DFT results

r²SCAN gives BiTaGa2O8 (Cmmm, #65) a volume of 11 Å³ per atom. HSE06 predicts that GaCuNi2 (P4/mmm, #123) has a volume of 11 Å³ per atom. PBEsol predicts that Ta4BN (I-4m2, #119) has a volume of 14 Å³ per atom. r²SCAN gives InAuAgBS4 (I-4, #82) a volume of 20 Å³ per atom. rVV10 gives PbBrI (P21/m) (+1% biaxial strain in the (100) plane) a volume of 40 Å³ per atom. LDA predicts that Ni5Sc (F-43m, #216) ((111) biaxial strain, ε = +0.8%) has a volume of 12 Å³ per atom. Measurements on unstrained Ni5Sc (P6/mmm) find a volume of 12.34 Å³/atom (diffraction). N12 predicts that ZnCu2GeS3Te (Cm, #8) has a volume of 20 Å³ per atom. MACE-MPA-0 (machine-learned potential) predicts that PbTiCa2O6 (Fm-3m, #225) has a volume of 14 Å³ per atom. MACE-MPA-0 (machine-learned potential) gives Sc3O4Br (P4/mmm, #123) a volume of 15 Å³ per atom. rVV10 gives BiSAt (P21/m, #11) (under uniaxial strain of +3% in the [100] direction) a volume of 37 Å³ per atom. r²SCAN predicts that InGd2La (P4/mmm, #123) (remark: not the ground state) has a volume of 31 Å³ per atom. MS-PBEl gives ZrAsSe (Immm, #71) a volume of 21 Å³ per atom. TM predicts that VGaO4 (F-43m, #216) has a volume of 23 Å³ per atom. r²SCAN+D3(BJ) gives W2TiC2 (Immm, #71) a volume of 12 Å³ per atom. PET-OMat-S (machine-learned potential) gives AlTi2 (P63/mmc, #194) a volume of 16 Å³ per atom. rVV10 predicts that P2SSe2 (R-3m, #166) has a volume of 21 Å³ per atom. PBEsol gives AlIn4Sb3As2 (Imm2, #44) a volume of 31 Å³ per atom. PBEsol gives ZnMgO2 (P4/mmm, #123) (under uniaxial strain of -3% in the [110] direction) a volume of 9 Å³ per atom. PET-OMat-S (machine-learned potential) predicts that Mg2CuInS4 (I-42m) has a volume of 22 Å³ per atom. PET-OMat-S (machine-learned potential) gives Ag2CrInO4 (C2/m) (remark: not the ground state) a volume of 14 Å³ per atom. PBEsol predicts that CoYC (P42/mmc, #131) has a volume of 15 Å³ per atom. HSE06 predicts that SnCdPb3S5 (R3m, #160) (under uniaxial strain of -0.5% in the [0001] direction) has a volume of 25 Å³ per atom. vdW-DF-cx predicts that K2Na2OSe (P4mm) has a volume of 23 Å³ per atom. r²SCAN gives ZnGa2GeN4 (Pmm2) a volume of 11 Å³ per atom.